r2SCAN+rVV10 run on RbNaTeCl6 (P312) finished: volume = 32.0 Å³/atom
r²SCAN run on Mg2Ga (Pnma) finished: volume = 19.8 Å³/atom; vs experiment: Mg2Ga (P-62c): volume = 20.15 Å³/atom (diffraction)
r²SCAN run on Y2Au2Sn (P42/mnm) finished: volume = 23.4 Å³/atom
r2SCAN+rVV10 run on SrPb2MgCl8 (P2/m) finished: volume = 28.8 Å³/atom